Computed values

According to rev-vdW-DF2, Reuss's bound, as under hydrostatic pressure, orthorhombic Ba<sub>2</sub>YCu<sub>3</sub>O<sub>7</sub> has a B<sub>0</sub> of 118 GPa. Experiment gives it a bulk modulus of 106 GPa (powder, 0 K, ultrasonic pulse-echo).
At the OFR2 level, MnP-type CoP shows a B<sub>0</sub> of 203 GPa.
According to AFQMC, under hydrostatic pressure, AlN (at the r2SCAN geometry) (remark: in a supercell of 12 atoms, carried to the infinite crystal by the RPA) has a B<sub>0</sub> of 206 GPa. Measurements on it find a bulk modulus of 207.9 GPa (hexagonal).
According to GGA-PBE, hcp Co (P6<sub>3</sub>/mmc) has a B<sub>0</sub> of 215 GPa. Measurements on it find a bulk modulus of 191.4 GPa (hcp).
At the vdW-DF2 level, CaTi2O4-type MgCr<sub>2</sub>O<sub>4</sub> shows a B<sub>0</sub> of 169 GPa. As measured, it has a bulk modulus of 185.4 GPa (with its pressure derivative fixed at 4, by x-ray diffraction under pressure).
According to GGA-PBE, spinel ZnGa<sub>2</sub>O<sub>4</sub> has a B<sub>0</sub> of 169 GPa. Experimentally, it has a bulk modulus of 233 GPa (spinel).
At the r²SCAN+D4 level, filled skutterudite CeFe4P12 (#204) shows a B<sub>0</sub> of 174 GPa. Experiment gives it a bulk modulus of 162 GPa (filled skutterudite, high-pressure X-ray diffraction).
At the r²SCAN0 level, gray As (R-3m) (remark: it relaxed far from the starting structure) shows a B<sub>0</sub> of 21 GPa. As measured, it has a bulk modulus of 41.2 GPa (single crystal, single-crystal X-ray diffraction in helium at room temperature).
At the rVV10, Reuss's bound, as under hydrostatic pressure level, Ca2N (R-3m) shows a B<sub>0</sub> of 33 GPa. In the lab, it shows a bulk modulus of 45 GPa (synchrotron powder XRD in a diamond-anvil cell at room temperature).
At the r²SCAN level, zinc-blende CdSe (F-43m) shows a B<sub>0</sub> of 52 GPa. As measured, CdSe (P63mc) has a bulk modulus of 53 GPa.
At the RPA level, B1 SrSe (using the r2SCAN-rVV10 relaxed structure) shows a B<sub>0</sub> of 48 GPa. In experiments on it, the bulk modulus is 45 GPa.
At the r²SCAN+D4 level, B2 CsBr shows a B<sub>0</sub> of 16 GPa. In the lab, it shows a bulk modulus of 15.93 GPa (CsCl structure, 293 K, adiabatic, ultrasonic pulse).
At the PET-OMat, Reuss's bound at 300 K, on a structure that the potential relaxed and DFT didn't level, antifluorite Be<sub>2</sub>B shows a B<sub>0</sub> of 133 GPa. When Be2B (Fm-3m) is measured, the bulk modulus is 124 GPa (298 K, adiabatic).
According to HSE06+D3, NaVSi<sub>2</sub>O<sub>6</sub> (C2/c) has a B<sub>0</sub> of 129 GPa. Experiment gives it a bulk modulus of 114.7 GPa (single crystal, single-crystal XRD in diamond-anvil cell to 11 GPa).
At the revPBE+D3, Reuss's bound, as under hydrostatic pressure level, triclinic CuWO<sub>4</sub> shows a B<sub>0</sub> of 78 GPa. Experimentally, CuWO4 (P-1) has a bulk modulus of 139 GPa (triclinic cuproscheelite, high-pressure powder x-ray diffraction).
According to AM05, FeAl<sub>2</sub>O<sub>4</sub> spinel has a B<sub>0</sub> of 195 GPa. Experimentally, it has a bulk modulus of 210.3 GPa (spinel, 298 K, adiabatic, ultrasonic pulse).
According to vdW-DF-cx, FeOCl (Pmmn) has a B<sub>0</sub> of 32 GPa. Experimentally, it has a bulk modulus of 45 GPa (FeOCl type, 6 K, XRD equation of state).
At the PBE0 level, ZrSi<sub>2</sub> (Cmcm) shows a B<sub>0</sub> of 139 GPa.
At the HSEsol level, skutterudite RhAs<sub>3</sub> shows a B<sub>0</sub> of 145 GPa. In experiments on it, the bulk modulus is 130 GPa (skutterudite).
According to r²SCANh, strontianite (SrCO<sub>3</sub>) (Pnma) has a B<sub>0</sub> of 66 GPa. When it is measured, the bulk modulus is 64 GPa (Brillouin scattering).
According to OFR2, PrFe4P12 (Im-3) has a B<sub>0</sub> of 163 GPa.
At the optB86b-vdW level, LuMnO<sub>3</sub> (P6<sub>3</sub>cm) shows a B<sub>0</sub> of 168 GPa.
At the GGA-PBE level, GdFe3(BO3)4 (R32) shows a B<sub>0</sub> of 156 GPa.
At the RPBE level, monazite NdPO<sub>4</sub> shows a B<sub>0</sub> of 94 GPa. Experimentally, it has a bulk modulus of 127 GPa (polycrystal).
At the PET-OMat, Reuss's bound at 300 K, on a structure that the potential relaxed and DFT didn't level, Ti<sub>2</sub>AlN MAX phase shows a B<sub>0</sub> of 136 GPa. In experiments on it, the bulk modulus is 169 GPa (powder, synchrotron X-ray diffraction in a diamond anvil cell to about 50 GPa).
At the vdW-DF-cx level, Ce<sub>7</sub>Ni<sub>3</sub> (P6<sub>3</sub>mc) (remark: it relaxed far from the starting structure) shows a B<sub>0</sub> of 61 GPa. Measurements on it find a bulk modulus of 24.6 GPa (298 K, isothermal).
At the GGA-PBEsol level, PbFeO(BO<sub>3</sub>) (Pnma) shows a B<sub>0</sub> of 66 GPa.
At the PBEsol, Reuss's bound at 300 K, on the crystal relaxed again in that level, Na (Im-3m) shows a B<sub>0</sub> of 7 GPa. Experiment gives Na (Im-3m) a bulk modulus of 6.4 GPa (bcc).
According to optB88-vdW, Reuss's bound, as under hydrostatic pressure, dwornikite (NiSO<sub>4</sub>·H<sub>2</sub>O) has a B<sub>0</sub> of 66 GPa. Experimentally, NiSO4·H2O (C2/c) has a bulk modulus of 60 GPa (monoclinic kieserite type (alpha), high-pressure crystallography).
At the LDA level, MnP-type NiSi (Pnma) shows a B<sub>0</sub> of 195 GPa. Measurements on it find a bulk modulus of 165 GPa (powder, 300 K, synchrotron X-ray diffraction in a diamond anvil cell).
According to optB86b-vdW, B1 NaI has a B<sub>0</sub> of 17 GPa. In the lab, NaI (Fm-3m) shows a bulk modulus of 16.1 GPa (295 K, average of room-temperature measurements in Landolt-Börnstein).
At the vdW-DF2 level, tongbaite (Cr<sub>3</sub>C<sub>2</sub>) shows a B<sub>0</sub> of 270 GPa. As measured, it has a bulk modulus of 292 GPa (powder, synchrotron XRD in a diamond anvil cell to 44.5 GPa).